Computed values

compound & symmetry & case & theory & result & measured \\
\hline
W$_{2}$In$_{2}$O$_{5}$ & P2$_{1}$/c & - & r²SCAN+rVV10 & calculated bandgap 0.00 eV & - \\
NiMgGeO$_{4}$ & Imma & - & HSE & atomic volume 10.3 A^3/atom & - \\
strontium difluoride & P4/nmm & - & HSE & calculated bandgap 8.72 eV & - \\
AlCuTeSe & Cc & light: 520, lifetime: 1, gap: HSE06, bands: semilocal & HSE06, with r²SCAN's spin-orbit correction & calculated band gap E$_{g}$ in the photovoltaic cell 2.11 eV & - \\
GeTaS$_{4}$ & I-42m & - & r²SCAN+rVV10 & atomic volume 24.3 A^3/atom & - \\
LiMnSe2 & Pnnm & - & r²SCAN & crystal density 4.77 g cm⁻³; ΔE vs. competing phases -6 meV atom⁻¹; cohesive energy 3.50 eV per atom & - \\
WTiO$_{4}$ & P2$_{1}$/c & - & r²SCAN & magnetic moment per atom 0.00 μ_B/atom & - \\
Ni$_{3}$Cu$_{2}$S$_{4}$ & I-42d & - & r²SCAN+rVV10 & formation enthalpy -0.33 eV per atom & - \\
Cr$_{4}$GdNaS$_{8}$ & Pmn2$_{1}$ & - & r²SCAN & formation enthalpy -1.34 eV per atom & - \\
HfNbMn3Al & P63mc & (21-30) surface & r²SCAN & surface energy γ 2.23 J/m² & - \\
ZrNiN$_{2}$ & Pnma & - & r²SCAN & crystal density 6.02 g cm⁻³; cohesive energy 5.87 eV per atom & - \\
Fe$_{6}$TaTi & R-3m & - & r²SCAN & magnetic moment per atom 1.49 μ_B/atom & - \\
Be$_{2}$SiON$_{2}$ & P6$_{3}$mc & - & r²SCAN & magnetic moment per atom 0.00 μ_B/atom & - \\
tellurium(VI) oxide & Fd-3m & - & r²SCAN & atomic volume 15.7 A^3/atom & TeO3 (R-3c): volume 11.35 Å³/atom (diffraction) \\
MnCrTa2N2 & P4mm & - & r²SCAN & bulk modulus 224 GPa & - \\
FeMn$_{2}$Ge & P4/mmm & - & r²SCAN & G-modulus 60 GPa; E-modulus 152 GPa & - \\